[DFT (PBE)] trigonal SnO2 (space group P3_121): volume per atom = 18 Å^3/atom [expt.: SnO2 (P42/mnm): volume = 11.91 Å³/atom (diffraction)]
[PET-MAD-S 1.6+D3(BJ) (machine-learned potential)] Ga2AlP3 (space group P3m1), on the lattice of Ga2AlAs3: C44 = 39.54 GPa, Poisson's ratio from the Hill-averaged bulk and shear moduli = 0.163, polycrystalline P-wave velocity = 5.865 km/s, S-wave velocity of the polycrystalline material = 3.721 km/s, Debye temperature from elastic constants = 431.7 K
[DFT (PBE)] trigonal Zn3SeTe2 (space group P3m1): unit-cell parameter a = 4.273 Å, cell parameter along the c axis = 10.45 Å, ρ_calc = 5.331 g/cm³, average nearest-neighbor distance ⟨dNN⟩ = 2.578 Å
[TASK] InGa2P3 (space group P3m1), at 8 GPa: electron effective mass = 0.33 mₑ
[r2SCAN meta-GGA] cubic GaN (space group Fm-3m), on the lattice of ScN (remark: doubtful): density of electronic states g(E) within roughly 0.2 eV on either side of the Fermi level = 0.050 states/eV per atom
[DFT (PBEsol)] orthorhombic TiTaCoAl (space group Pmmm), +3.38% shear strain between [001] and [100]: density of electronic states g(E) within roughly 0.2 eV on either side of the Fermi level = 1.046 states/eV per atom, mean carrier speed at the Fermi energy = 3.374 10⁵ m/s
[WC] NaGaSe2 (space group I4/mcm): calculated minimum direct energy gap = 1.609 eV
[DFT (PBE)] tetragonal TiWCoAl5 (space group P4/mmm): incompressibility = 139 GPa